Simulation summary

PET-MAD-S 1.6 (machine-learned potential) run on Mg1 Se1 Te1 Zn1 [P3m1, #156] finished: energy of formation = -0.91 eV per atom
DFT-LDA run on ordered Sc₀.₅Al₀.₅N [R3̄m, #166] (remark: without LO-TO splitting) finished: top optical phonon = 697 cm⁻¹
HSE06@PBE run on ZrPtS2Se2, sheet, +0.75% uniaxial strain in its plane, at right angles to a shortest lattice vector (remark: doubtful) finished: ionization potential = 5.84 eV
DFT-LDA run on Ir1 Pt1 [C2/m, #12], P = 8 GPa finished: calculated band gap = 0.00 eV
RPBE run on B2 Co3 Pd1 [Fmm2, #42], spin-unpolarized (remark: doubtful) finished: density of states within about 0.4 eV of the Fermi level = 1.281 states/eV per atom
DFT (PBEsol) run on Ba3 O9 Sn2 Zr1 [P4/mmm, #123], +1% strain along [001], no Poisson relaxation finished: mean distance to the nearest neighbour = 2.250 Å, shortest distance from Sn to its first shell of neighbours = 2.075 Å, longest distance from Sn to its first shell of neighbours = 2.081 Å
DFT (PBEsol) run on Hf1 Se8 Ti2 Zr1 [Pmm2, #25] finished: energy of formation = -0.88 eV per atom
r2SCAN meta-GGA run on Co1 Pd1 [R3̄m, #166] finished: density of states within about 0.2 eV of the Fermi level = 1.009 states/eV per atom, mean Fermi velocity = 3.844 10⁵ m/s, spin polarisation near the Fermi level = -75.00 %, largest spin moment on one atom = 2.072 μB [experimental value: Co1 Pd1 (alloy, Fm-3m): ordered moment 2 μB (for Co, neutron diffuse scattering)]
DFT (PBE) run on Al2 N1 P1 [R3m, #160] finished: lattice constant a = 3.481 Å, lattice constant c = 17.48 Å, density = 2.688 g/cm³, mean distance to the nearest neighbour = 2.040 Å, shortest distance from Al to its first shell of neighbours = 1.911 Å, longest distance from Al to its first shell of neighbours = 2.077 Å
DFT (PBE) run on Hf1 O4 Sn1 [R3̄m, #166] (remark: doubtful: it includes the strain energy of another functional's geometry) finished: energy of formation = -2.36 eV per atom
GFN1-xTB (tight binding) run on N11 Sc3 Si6 [P4bm, #100] finished: calculated smallest direct gap = 0.192 eV
PBE+D3(BJ) run on ordered AlP₀.₄As₀.₆ [R3m, #160] finished: volume = 21.8 Å³ per atom
DFT (PBEsol) run on Ag2 O2 Pd1 [Immm, #71] finished: volume = 13.3 Å³ per atom [experimental value: volume 13.56 Å³/atom (diffraction)]
MACE-MPA-0 (machine-learned potential) run on C1 N3 V2 W2 [Pmm2, #25] (remark: without LO-TO splitting) finished: top optical phonon = 582 cm⁻¹
PW91 run on Mo2 Nb2 S5 Se3, sheet (remark: doubtful) finished: work function = 5.85 eV
PBE+D3 run on elemental antimony [Cmce, #64], P = 2 GPa finished: calculated band gap = 0.00 eV [experimental value: Sb (amorphous) at ambient pressure: band gap 0.1 eV]
DFT-LDA run on Cd3 Mg1 Se7 Zn3 [R3m, #160], +4.5% biaxial strain parallel to (0001), zero out-of-plane strain finished: hole mass (harmonic mean over directions) = 0.220 m_e, energy relative to the unstrained cell = 39.59 meV/atom, mean in-plane stress, positive in tension = 5.119 GPa
PBE+D4 run on ordered Zn₀.₇₅Hg₀.₂₅Te [P4̄3m, #215], P4̄3m atomic arrangement finished: calculated band gap = 0.72 eV
PBEsol+D3(BJ) run on cubic lutetium dihydride, -3% biaxial strain parallel to (001), zero out-of-plane strain finished: density of states within about 0.2 eV of the Fermi level = 0.180 states/eV per atom, mean Fermi velocity = 7.444 10⁵ m/s, energy relative to the unstrained cell = 14.97 meV/atom, mean in-plane stress, positive in tension = -7.987 GPa
DFT-LDA run on L10 PdPt finished: energy relative to the R-3m order = 7.090 meV/atom
optB88-vdW run on Bi1 Sb1 Tl2 [P4/mmm, #123], -2% axial strain in the [001] direction finished: density of states within about 0.2 eV of the Fermi level = 0.475 states/eV per atom, mean Fermi velocity = 6.466 10⁵ m/s
DFT (PBE) run on C2 Si1 Ti1 [P3m1, #156] finished: energy of formation = -0.15 eV per atom
rev-vdW-DF2 run on ordered W₀.₅Mo₀.₅Te₂ [P6̄m2, #187], +2% equibiaxial strain in (0001) finished: hole mass (harmonic mean over directions) = 1.188 m_e, energy relative to the unstrained cell = 9.156 meV/atom, mean in-plane stress, positive in tension = 2.852 GPa
DFT (PBE) run on O5 Ta1 V1 [I4mm, #107], P = 4 GPa finished: calculated smallest direct gap = 0.267 eV
PET-OMat-S (machine-learned potential) run on Cr1 O6 Sr2 V1 [P4/mmm, #123] (remark: not the ground state) finished: volume = 11.9 Å³ per atom
PBE0@PBE run on Ge3 O9 Sb2, sheet, in-plane uniaxial ε = +0.5%, ⊥ shortest lattice translation finished: calculated band gap = 6.33 eV
DFT (PBEsol) run on Al6 Ni5 Pd1 [C2/m, #12], +1.5% biaxial strain parallel to (010), zero out-of-plane strain finished: mean distance to the nearest neighbour = 2.507 Å, shortest distance from Ni to its first shell of neighbours = 2.499 Å, longest distance from Ni to its first shell of neighbours = 2.555 Å
HSEsol run on Cr1 Mg2 Mo1 O8 [Amm2, #38] finished: calculated smallest direct gap = 3.848 eV
r2SCAN+D4 run on ordered In₀.₅Ga₀.₅Sb [C222, #21] finished: density of states within about 0.2 eV of the Fermi level = 0.366 states/eV per atom, mean Fermi velocity = 11.17 10⁵ m/s
DFT (PBEsol) run on In2Ga2AlAs5 [Imm2], +2.4% biaxial strain in the (001) plane finished: volume = 25.4 Å³ per atom
DFT (PBEsol) run on Heusler LiAg₂Sn [Fm3̄m, #225] finished: density of states within about 0.2 eV of the Fermi level = 0.228 states/eV per atom, mean Fermi velocity = 12.15 10⁵ m/s, Drude plasma energy (mean over directions) = 7.094 eV, resistivity times mean free path, ρλ (mean over directions) = 11.90 10⁻¹⁶ Ω m²
LAK run on α-gallium mononitride finished: volume = 11.8 Å³ per atom [experimental value: volume 11.52 Å³/atom (diffraction)]